| formula | space group | functional | K_0 [GPa] | lab value |
|---|---|---|---|---|
| L10 PtZn | #123 | PET-OMat-S (machine-learned potential) | 171 | - |
| zinc-blende gallium antimonide | #216 | r2SCAN | 52 | bulk modulus = 56.5 GPa |
| W2Si3C5 | R3m | PET-OMAD-S (machine-learned potential) | 230 | - |
| ordered AlTe₀.₂₅Se₀.₅S₀.₂₅ | #156 | MACE-MPA-0+D3(BJ) (machine-learned potential) | 25 | - |
| α-magnesium bismuthide | - | PET-OMAD-S (machine-learned potential) | 39 | bulk modulus = 38.4 GPa (resonant ultrasound spectroscopy) |
| rock-salt SnS | Fm-3m | PBEsol | 61 | SnS (gamma): bulk modulus = 86 GPa |
| CoNiAl2 | Pm | PET-OMat-S (machine-learned potential) | 144 | - |
| PbGe | #216 | PBEsol | 42 | - |